Computed values

- zinc blende magnesium sulfide, on the r2SCAN structure: G0W0 from r2SCAN calculated E_g (direct) 5.55 eV
- lithium metagermanate (Cmc21): r2SCAN+rVV10 ΔH_f -2.16 eV atom⁻¹
- chalcopyrite copper indium sulfide: BLYP longitudinal elastic wave velocity 4.49 km s⁻¹, transverse speed of sound 2.42 km s⁻¹, θ_D 278 K; vs experiment: Debye temperature 264 K (bulk)
- beryllium silicate (R-3): LDA static dielectric constant 6.0; vs experiment: static permittivity 6.21 (phenakite)
- CuLa3GeSe7 (P63): PBEsol ΔH_f -1.42 eV atom⁻¹
- Mn2Nb Laves phase: optB86b-vdW (remark: in its own antiferromagnetic order) net spin moment 0.00 μB per atom
- rock salt niobium nitride: revPBE incompressibility 299 GPa; vs experiment: bulk modulus 348 GPa
- fluorite-type strontium chloride: PET-OMat (a learned potential that was trained on PBE), at its own relaxed structure and not DFT's average volume per atom 29.1 Å³/atom; vs experiment: volume 28.23 Å³/atom (diffraction)
- skutterudite Ru4CeSb12: revPBE rigidity modulus μ of the isotropic aggregate 54.0 GPa, Young's modulus of a randomly oriented polycrystal 135 GPa, Poisson coefficient ν in the isotropic approximation 0.250, elastic stiffness coefficient c11 186 GPa, elastic stiffness coefficient c12 41.6 GPa, elastic stiffness coefficient c13 41.6 GPa; vs experiment: C11 152 GPa (filled skutterudite, single crystal, 77 K, ultrasonic phase comparison)
- MnCuO2 (C2/m): PBE+D3 rigidity modulus μ of the isotropic aggregate 40.0 GPa, Young's modulus of a randomly oriented polycrystal 108 GPa, Poisson coefficient ν in the isotropic approximation 0.346, elastic stiffness coefficient c11 112 GPa, elastic stiffness coefficient c12 55.4 GPa, elastic stiffness coefficient c13 83.5 GPa
- spinel-type potassium tetracyanocadmate: RPBE elastic stiffness coefficient c33 17.7 GPa, elastic stiffness coefficient c44 3.3 GPa, elastic stiffness coefficient c66 3.3 GPa
- dicalcium germanide (Pnma): r²SCAN ΔH_f -0.72 eV atom⁻¹